Computed values

Within DFT-LDA, MgC2 (I4/mmm, #139) is found to have a V/N of 11.5 Å3/atom.
Within GGA-PBEsol, BSb (F-43m, #216) is found to have an orientationally averaged electronic relative permittivity εr,∞ of 11.31, a directionally averaged long-wavelength refractive index of 3.363 and a double refraction (ne − no) of 0.000.
Within r²SCAN, Na3IrMn2O6 (C2/m) is found to have a total magnetic moment per atom of 0.67 μB/atom.
Within MACE-MPA-0 (machine-learned potential), BiTaSe4 (Cmmm, #65) (remark: without LO-TO splitting) is found to have a highest phonon wavenumber at q = 0 (without LO–TO splitting) of 216 cm-1.
Ca2ScVO6 (I4/m, #87) ((001) biaxial strain, ε∥ = +2%, ε⊥ = 0) was studied in r2SCAN+rVV10 (remark: doubtful), where its hole effective mass (harmonic mean over directions) equals 2.210 m_e.
ordered SrTi0.5Zr0.5O3 (P4/mmm, #123) was studied in GGA-PBE, where its mass per unit volume equals 5.099 g/cm^3, its mean nearest-neighbour (NN) spacing equals 2.164 Å, its unit-cell parameter a equals 5.721 Å, its c-axis lattice parameter equals 4.082 Å and its Sr-site bond length averaged over the 12 nearest neighbours equals 2.870 Å.
Within GGA-PBE, Li8CoO6 (P6_3cm, #185) (ε_[0001] = -1%, uniaxial) is found to have a V/N of 9.4 Å3/atom.
In4GaAlN6 (P3m1, #156) (+2% strain along [11-20], no Poisson relaxation) was studied in HSE06@PBE, where its computed lowest direct bandgap equals 1.255 eV.
Within GGA-PBE, TiSiC2 (P3m1, #156) is found to have an elastic modulus C33 of 215.3 GPa, an elastic modulus C44 of 66.73 GPa and a hole effective mass (harmonic mean over directions) of 0.397 m_e.
Within PBEsol+U, SrCeO3 (P3m1, #156) is found to have a hole effective mass (harmonic mean over directions) of 3.036 m_e, a Hill-averaged shear modulus GH of 37.01 GPa, an E_Hill of 100.1 GPa, an elastic modulus C11 of 197.7 GPa and an elastic modulus C12 of 131.8 GPa.
Within r2SCAN+rVV10, Pt6GaBi (P4/mmm, #123) (remark: doubtful: it includes the strain energy of another functional's geometry) is found to have an enthalpy of formation of -0.25 eV per atom.
Within r²SCAN, TaMo (R-3m) (at 6 GPa) is found to have a DOS near EF (about ±0.2 eV) of 0.826 states/eV per atom and an avg. Fermi velocity vF of 6.337 10⁵ m/s.
1T-IrTe2 was studied in RPBE, where its DOS near EF (about ±0.2 eV) equals 0.687 states/eV per atom and its avg. Fermi velocity vF equals 4.547 10⁵ m/s.
Within r²SCAN, Zr2WAlN4 (Cm) is found to have a V/N of 11.1 Å3/atom.
orthorhombic SrZrO3 (Pnma, #62) was studied in GGA-PBEsol, where its V/N equals 13.7 Å3/atom. In the lab, it shows a volume of 13.79 Å³/atom (diffraction).
Within GW (G0W0@PBE), Sr2PtSeO6 (C2/m, #12) is found to have a computed E_gap of 3.92 eV.